Simulation summary

We ran BEEF-vdW on HgGeS (P3m1) (remark: without LO-TO splitting) and found that its highest optical phonon frequency at Γ is 350 1/cm.

We ran PET-OMat-S (machine-learned potential) on BaY3Al8 (P3m1, trigonal) and found that its cell volume per atom is 22 Å3/atom.

When Ta2VCN2 (Pm) is calculated with DFT (PBEsol), the electronic density of states near the Fermi level (within about 0.2 eV) is 0.284 states/eV per atom, the polycrystalline shear modulus in the Voigt-Reuss-Hill approximation is 160.0 GPa, the E_VRH is 406.1 GPa, the directionally averaged bare plasma frequency is 3.568 eV, the orientation-averaged ρλ product is 17.75 10⁻¹⁶ Ω m² and the Poisson's ratio ν_H in the Hill approximation is 0.269.

We ran DFT-LDA on Sc2YAl2N5 (R-3m) and found that its theoretical minimum vertical band gap is 1.277 eV.

We ran PET-OMAD-S (machine-learned potential) on TiMoInC (P-6m2) and found that its bulk modulus is 147 GPa.

When MgZn5Y4Mn2 (I4mm) is calculated with HSE06 hybrid DFT, the formation energy per atom is -0.2 eV atom⁻¹.

We ran r2SCAN+rVV10 on Ti2WPt (Fm-3m, cubic) and found that its theoretical band gap is 0.0 eV.

When NaBiHf2O6 (Imm2) is calculated with HSE06 hybrid DFT, the theoretical band gap is 4.3 eV.

When LiAlSe2 (P-3m1, trigonal) (in the LiAlS2 lattice) is calculated with DD-r2SCANH, the theoretical band gap is 2.9 eV. As measured, unstrained LiAlSe2 (Pna21) has a band gap of 3.6 eV (powder, optical band gap).

We ran HSE06 hybrid DFT on ThTlInF6 (P-6) (-1.5% biaxial strain in the (0001) plane) and found that its theoretical minimum vertical band gap is 3.405 eV, its strain energy E_s is 2.255 meV atom⁻¹ and its direction-averaged in-plane stress σ_ip (positive for tension) is -1.393 GPa.

We ran AM05 on HfMn3P2 (I4mm, tetragonal) (in the HfTi3P2 lattice) and found that its magnetic moment per atom is 1.2 Bohr magnetons per atom.

When ZnGa2S2Te2 (C2, monoclinic) is calculated with rVV10 (remark: doubtful: it includes the strain energy of another functional's geometry), the formation energy per atom is -0.5 eV atom⁻¹.

We ran evGW0@r2SCAN on Ba2AuAs (R3m, rhombohedral) and found that its theoretical minimum vertical band gap is 1.202 eV.

We ran DFT (PBEsol) on GeMo2SiSb2 (P-4m2, tetragonal) and found that its cell volume per atom is 18 Å3/atom.

When IrInS (Pmn21, orthorhombic) is calculated with MS2, the cell volume per atom is 18 Å3/atom.

We ran PET-MAD-S 1.6 (machine-learned potential) on Na3Ag2AuF6 (C2/m, monoclinic) and found that its formation energy per atom is -2.0 eV atom⁻¹.

We ran r2SCAN meta-GGA on BaPb3Se4 (Cmmm, orthorhombic) (in the BaPb3S4 lattice) and found that its mean nearest-neighbour distance is 3.014 Å and its average Se-site bond length (6 nearest neighbors) is 3.046 Å.

When CaSn2Te3 (P-3m1, trigonal) is calculated with BLYP, the theoretical minimum vertical band gap is 0.844 eV.

We ran AM05 on ZnHgS2 (Pmn21, orthorhombic) and found that its electron effective mass is 0.12 m_0.

When Mg2HgZnSe4 (P3m1, trigonal) is calculated with HSE06 hybrid DFT, the theoretical minimum vertical band gap is 1.540 eV.

When Ta2Pd (I4/mmm, tetragonal) is calculated with DFT (PBEsol) (remark: without LO-TO splitting), the highest optical phonon frequency at Γ is 174 1/cm.

When Ga2Se2Te (I41md, tetragonal) is calculated with r2SCAN meta-GGA, the unit cell dimension a is 7.342 Å, the lattice parameter c is 10.82 Å, the density is 4.838 g/cm^3, the mean nearest-neighbour distance is 2.453 Å and the mean nearest-neighbour (NN) distance of selenium for a coordination number of 3 is 2.458 Å. Experiment gives it a = 7.261, c = 10.72 Å (diffraction).

We ran r2SCAN meta-GGA on NiAs-type TiSe (P63/mmc, hexagonal) (biaxial ε_∥ = +1%, (11-20) plane) and found that its strain component in the direction normal to (11-20) is -0.950 %.

We ran r2SCAN meta-GGA on TaWCu2 (Pm) and found that its bulk modulus is 211 GPa.